calcium bismuth tantalate (Cmc2₁, no. 36), (311) surface | r2SCAN | specific surface energy: 1.03 J/m^2
Ni₁₆La₇ (I-42m, no. 121) | RPBE | DFT-RPBE adsorption energy E_ads of O: -1.61 eV
strontium orthosilicate (Pnma, no. 62) | HSE06 | volume: 16.1 Å^3/atom
ordered Hf₀.₅Ti₀.₅N (R-3m, no. 166) | r2SCAN | surface energy of the most stable facet and termination in the N-rich limit: 1.56 J/m^2 | work function of the most stable termination of the lowest-energy surface in the N-rich limit: 2.35 eV
Al₆Os (Cmcm, no. 63) | r2SCAN | mass density: 5.36 g/cm3 | E_hull (compound itself excluded from the hull): 7 meV atom⁻¹ | atomization energy per atom: 4.53 eV atom⁻¹ | density of states at the Fermi level: 0.25 per eV per atom
monoclinic neodymium niobate | HSE06 | mass density: 6.25 g/cm3 | E_hull (compound itself excluded from the hull): -90 meV atom⁻¹
LaB₂O₄F (Pbca, no. 61), neutral vacancy on the B sublattice (VB), B-rich | r2SCAN | E_f: 8.86 eV
Ga₂SrSb₂O₇ (R32, no. 155) | r2SCAN+rVV10 | net magnetization: 0.00 Bohr magnetons per atom
Sn₅Co₂La₄ (C2/m, no. 12) | r2SCAN | formation energy per atom: -0.66 eV atom⁻¹
Ga₄SiC₄ (P6₃mc, no. 186) | HSE06 | calculated direct band gap: 2.74 eV | calculated band gap with SOC: 1.65 eV
Ca26MnO27 (Fm-3m) | r2SCAN0 | mass density: 3.47 g/cm3 | E_hull (compound itself excluded from the hull): 4 meV atom⁻¹
Zn₁₆Mg₇GeS₂₄ (Pm, no. 6) | r2SCANh | net magnetization: 0.00 Bohr magnetons per atom
ilmenite-type manganese metagermanate | r2SCAN+rVV10 | volume: 10.3 Å^3/atom; vs observed: MnGeO3 (Pbca): volume 12.20 Å³/atom (diffraction)
Sc3PbO (Pm-3m) | r2SCAN+rVV10 | bulk modulus B: 106 GPa
MoGdSr₂O₆ (P2₁/c, no. 14) | r2SCAN+U | net magnetization: 0.00 Bohr magnetons per atom
BaAg2GeS4 (I-42m) | HSE06 | calculated direct band gap: 2.23 eV | mass density: 4.81 g/cm3 | E_hull (compound itself excluded from the hull): -44 meV atom⁻¹; vs observed: density 4.93 g/cm³ (tetragonal, calculated from X-ray cell)